We ran GGA-PBEsol on ZnSe (No. 216) (lattice parameters set to ZnS values) and found that its static relative permittivity is 8.7. When unstrained ZnSe (phase not stated) is measured, the static permittivity is 9.1 (single crystal, low frequency, cubic).

We ran GGA-PBEsol on CaLaAlO4 (I4mm) and found that its static relative permittivity is 22.9.

When InAlPAs (P3m1) (+0.5% biaxial strain in the (0001) plane) is calculated with GGA-PBEsol (remark: doubtful), the static relative permittivity is 12.6.

We ran GGA-PBEsol on ZrS2 (No. 29) (under uniaxial strain of -0.75% in the [100] direction) (remark: doubtful) and found that its static relative permittivity is 25.1. Experiment gives unstrained ZrS2 (P-3m1) a static permittivity of 34.5 (in the basal plane, infrared reflectivity).

We ran GGA-PBEsol on wurtzite ZnTe (No. 186) (remark: doubtful) and found that its static relative permittivity is 11.0. When ZnTe (cubic, F-43m) is measured, the static permittivity is 10.4 (300 K).

We ran r2SCAN meta-GGA on B1 MgO (pressure: 10 GPa) and found that its static relative permittivity is 8.4. Experiment gives MgO (NaCl type, Fm-3m) at ambient pressure a static permittivity of 10 (at 1 MHz).

When 4H-ZnS is calculated with GGA-PBE, the static relative permittivity is 9.3. As measured, ZnS (F-43m) has a static permittivity of 8.9 (300 K, oscillator fit to infrared reflectivity).

We ran GGA-PBEsol on Sc2InAlO6 (No. 146) and found that its static relative permittivity is 16.2.

When elpasolite K2NaAlF6 (under biaxial strain of +1% in the (111) plane) is calculated with r2SCAN meta-GGA, the static relative permittivity is 6.3.

When defect chalcopyrite ZnGa2Te4 (I-4) is calculated with GGA-PBEsol (remark: doubtful), the static relative permittivity is 13.7.

We ran GGA-PBEsol on MgCdSeTe (No. 156) (remark: doubtful) and found that its static relative permittivity is 9.5.

When Zn3SSe2 (No. 156) is calculated with GGA-PBE (remark: doubtful), the static relative permittivity is 10.4.

When tetragonal CsAuCl3 perovskite is calculated with GGA-PBEsol (remark: doubtful), the static relative permittivity is 18.6.

We ran GGA-PBEsol on ScInN2 (No. 166) and found that its static relative permittivity is 42.6.

When LaTiBiO6 (No. 149) is calculated with GGA-PBE, the static relative permittivity is 30.4.

When K2Ag2GeSe4 (Fddd) is calculated with r2SCAN meta-GGA, the static relative permittivity is 12.0.